First-principles data

When monoclinic ordered K1.5Na1.5SbO4 (space group No. 3) is calculated with DFT-PBEsol, the rigidity modulus is 34 GPa and the Young's modulus of elasticity is 88 GPa.

When orthorhombic Ta5B6 (space group No. 65) is calculated with DFT (r2SCAN), the magnetic moment is 0.00 μB per atom.

We ran derived from HSE06, and from the study of doping limits (r²SCAN, against HSE06's band edges) on monoclinic KBaSiTe3 (space group No. 12) and found that its Fermi energy range ΔEF between the two doping limits is 0.21 eV.

When Be2PN3 (space group Cmc21) is calculated with DFT (r2SCAN), the r2SCAN electronic dielectric constant is 4.35.

We ran hybrid DFT (HSE06) on orthorhombic Li2MgO2 (space group No. 51) and found that its calculated VBM–CBM gap is 5.80 eV.

When Sr8CrSn7O24 (space group P-1) is calculated with r²SCANh, the calculated VBM–CBM gap is 1.98 eV.

We ran DFT (r2SCAN) on trigonal CsTi12Mo6N21 (space group No. 162) and found that its magnetic moment is 0.00 μB per atom.

We ran DFT (r2SCAN) on a (113) slab of tetragonal ordered HfRu2Sn0.5Ge0.5 (space group No. 123) and found that its specific surface energy is 2.39 J m-2.

We ran DFT (r2SCAN) on the point defect H_i in trigonal CsZr3Se6 (space group No. 162) and found that its Eb of one added H atom is -0.35 eV, its partial atomic volume of a single added H atom is 5.7 Å³ and its Δμ_tot of the cell upon incorporation of a single H atom is 1 μ_B.

When Cu2FeSiS4 (space group Pmn21) is calculated with hybrid DFT (HSE06), the calculated VBM–CBM gap is 2.51 eV.

When a (01-12) slab of rhombohedral CoAlO3 (space group No. 161) (spin-paired calculation) is calculated with DFT (r2SCAN) (remark: may be polar), the specific surface energy is 1.87 J m-2.

When zircon-type lutetium vanadate (space group No. 141) is calculated with hybrid DFT (HSE06), the calculated minimum vertical gap between the valence and conduction bands is 4.48 eV and the calculated energy gap including spin-orbit interaction is 4.48 eV. As measured, it has an optical gap of 3.76 eV (at an unstated temperature, by optical absorption, on a single crystal) and a band gap of 3.76 eV (optical absorption).